Simulation summary

* orthorhombic PbSn7O16 (Cmmm): HSE06, with r²SCAN's spin-orbit correction calculated energy gap of the photodiode's absorbing layer 2.36 eV
* tetragonal SnBi8Se (I4): r²SCAN+rVV10 visible light transmittance of a film 10 nm thick 14 %, localised surface plasmon Q factor (−ε1/ε2) for 633 nm light 0.61, optical reflectivity at a wavelength of 633 nm 82 %, polarization-dependent reflectance difference (633 nm) 15 points, imaginary part of the interband dielectric function averaged over 800–2500 nm 104.9, ⟨σ_abs⟩/V over the 700–1350 nm band for a small sphere in H₂O 1.2 μm² per μm³
* tetragonal CoMn5N4 (P4/mmm): Meep, on r²SCAN polarization extinction ratio (PER) of the wire grid at 193 nm 20.0 dB, transmittance of the wire-grid polariser at a wavelength of 193 nm 27 %
* Zn3MnO4 (I-42m): r²SCAN+U bulk modulus B 142 GPa
* cubic Sc20Zr7N26 (Fm-3m): r2SCAN meta-GGA hyperbolic bandwidth 0.00 eV, chroma 33, color coordinate L* 43, redness (a*) 30, color coordinate b* -14, lowest plasma energy ħω_p over all polarisations 2.86 eV
* monoclinic SnMo5O8 (011) surface (P21/c): r2SCAN meta-GGA VBM depth below vacuum 4.68 eV
* triclinic Na2HgCd3Te5 (P-1): r2SCAN meta-GGA bulk modulus B 13 GPa
* trigonal PSe2 (P-3m1), spin-orbit: if heavy: anisotropic Eliashberg theory in r²SCAN anisotropic Migdal–Eliashberg critical temperature Tc (r²SCAN, SOC-corrected where applicable) 3.1 K
* baddeleyite-type NbON (P21/c): r2SCAN meta-GGA atomic volume 10.7 Å³ per atom [experiment: volume = 10.65 Å³/atom (diffraction)]
* triclinic Fe5O6 (P-1): r²SCAN+U G-modulus 65 GPa, modulus of elasticity 167 GPa
* CoSn (P6/mmm), (10-13) surface: r2SCAN meta-GGA work function φ 4.44 eV
* tetragonal TiReTcTe (P4/nmm): r2SCAN meta-GGA G-modulus 88 GPa, modulus of elasticity 233 GPa
* corundum-type iridium sesquioxide: r2SCAN meta-GGA density 13.06 g cm⁻³, E_coh 5.03 eV/atom
* Li5HfTa6O12F3 (P-6c2): r2SCAN meta-GGA calculated band gap 1.25 eV
* NaGaSb4 (Pnma), temperature: 600, bands: hse06, carriers: electrons, doping: 19: perturbation theory (r²SCAN) electronic relative permittivity εel provided to AMSET 14.6
* monoclinic Hg3As4O8 (P21/c): Meep, on r²SCAN+rVV10 with the gap of HSE06 polarization extinction ratio (PER) of the wire grid at 193 nm 42.8 dB